DFT results

Task: estimate the optB88-vdW result for trigonal Au-Ni-In compound Au$_3$NiIn$_2$ (#156).
Answer: density of states within about 0.2 eV of the Fermi level 0.401 states/eV per atom

Q: What does TM give for tetragonal Cr-Pt-Ni compound CrPt$_4$Ni$_3$ (#139) (remark: doubtful: it includes the strain energy of another functional's geometry)?
A: The formation energy is -0.15 eV/atom.

Q: What does DFT (LDA) give for cubic ordered Be$_3$Cd$_{0.5}$Hg$_{0.5}$Te$_4$ (#216)?
A: The volume is 24.1 Å³/atom.

Task: estimate the HSE06+BSE result for tetragonal ordered Zn$_{0.5}$Cd$_{0.5}$CsF$_3$ (#123) (at 3 GPa).
Answer: binding energy of the lowest direct exciton 1.139 eV and refractive index at 589 nm with excitons 1.652

Q: What does TM give for MgZn3Hg2S2Se4 (Cm)?
A: The hole mass (harmonic mean over directions) is 0.260 m_e.

Q: What does HSE06+D3 give for CO2 (Pnma) (remark: without LO-TO splitting)?
A: The highest zone-center phonon frequency is 2479 cm-1.
As measured, CO2 (alpha-CO2 (cubic), Pa-3) has a highest zone-centre phonon of 2344 cm⁻¹ (film, 65 K, infrared transmission spectroscopy).

Task: estimate the SCAN result for cubic K$_2$AgRhCl$_6$ (potassium silver rhodium chloride) (#225).
Answer: mean electron effective mass 0.44 m_e

Q: What does DFT-PBEsol give for hexagonal Mg-Co-Al compound Mg$_2$CoAl (#194)?
A: The volume is 16.4 Å³/atom.